Simulation summary

Calculations on orthorhombic PdHf2Si2 in Immm, #71 (under 4.5 GPa pressure) with r2SCAN+D3(BJ) yield a cell volume per atom of 15.9 Å^3/atom.

With rMS-RPBEl, we obtain for tetragonal NiTi2 in I4/mmm, #139 ((001) plane strained biaxially by +2.4%) a cell volume per atom of 14.9 Å^3/atom. Experimentally, unstrained NiTi2 (Fd-3m) has a volume of 15.11 Å³/atom (diffraction).

With HSE, we obtain for Cd2AgAu5 in I4/mmm a cell volume per atom of 18.1 Å^3/atom.

Calculations on monoclinic Sc4O4I3Br in Cm, #8 with r2SCAN+D3(BJ)-ATM yield a cell volume per atom of 21.8 Å^3/atom.

Calculations on orthorhombic Ga2In2AsSb3 in Pmm2, #25 ((100) plane strained biaxially by -2%) with SG4 yield a cell volume per atom of 29.1 Å^3/atom.

With r²SCAN, we obtain for cubic NiYSb in F-43m, #216 a cell volume per atom of 21.1 Å^3/atom. In experiments on it, the volume is 20.96 Å³/atom (diffraction).

With r²SCAN, we obtain for TiMoCN in P31m a cell volume per atom of 10.8 Å^3/atom.

Calculations on tetragonal WTa2Si2 in P4/mbm, #127 with r2SCAN+SOC yield a cell volume per atom of 15.1 Å^3/atom.

With r2SCAN+D3(BJ), we obtain for P2Te3 in C2/m a cell volume per atom of 25.9 Å^3/atom.

Calculations on monoclinic GaAlY6Se4 in C2/m, #12 ((001) plane strained biaxially by +1.5%) with SCAN+rVV10 yield a cell volume per atom of 24.9 Å^3/atom.

With HISS, we obtain for tetragonal Pt3RhHf2 in P4mm, #99 a cell volume per atom of 16.8 Å^3/atom.

Calculations on orthorhombic AlAu3 in Imm2, #44 with SOGGA yield a cell volume per atom of 16.3 Å^3/atom.

Calculations on trigonal SnHfSSe3 in P3m1, #156 (under 1.5 GPa pressure) with optB88-vdW yield a cell volume per atom of 24.4 Å^3/atom.

Calculations on orthorhombic RhHfSi2 in Pmn2_1, #31 with HSE12s yield a cell volume per atom of 14.8 Å^3/atom.

With r2SCAN+D3(BJ)-ATM, we obtain for trigonal IrCsO2 in P-3m1, #164 a cell volume per atom of 15.4 Å^3/atom.

With PBEsol+SOC, we obtain for Ca4P2IBr in P2/m a cell volume per atom of 27.4 Å^3/atom.

With AM05, we obtain for rhombohedral ordered Cd0.8Hg0.2Te in R3m, #160 (under 8 GPa pressure) a cell volume per atom of 30.4 Å^3/atom.

Calculations on rhombohedral Zn3MgS2Te2 in R3m, #160 with GGA-PBEsol yield a cell volume per atom of 24.4 Å^3/atom.

With EAM (force field), we obtain for Ti2CuPd5 in I4/mmm (-1.2% biaxial strain in the (001) plane) a cell volume per atom of 15.3 Å^3/atom.

Calculations on rhombohedral Cu5Pt3 in R-3m, #166 with r²SCAN yield a cell volume per atom of 13.2 Å^3/atom.

Calculations on Rb2PdF3Cl in Amm2 with optB88-vdW yield a cell volume per atom of 21.9 Å^3/atom.

Calculations on rhombohedral H3OBr in R3m, #160 with r2SCAN+D3(BJ) yield a cell volume per atom of 13.0 Å^3/atom.

Calculations on orthorhombic PdTiSi in Pnma, #62 with GGA-PBEsol yield a cell volume per atom of 14.5 Å^3/atom.

Calculations on V6Mo3MnCr2 in Cmmm with PET-OMat-S (machine-learned potential) yield a cell volume per atom of 13.4 Å^3/atom.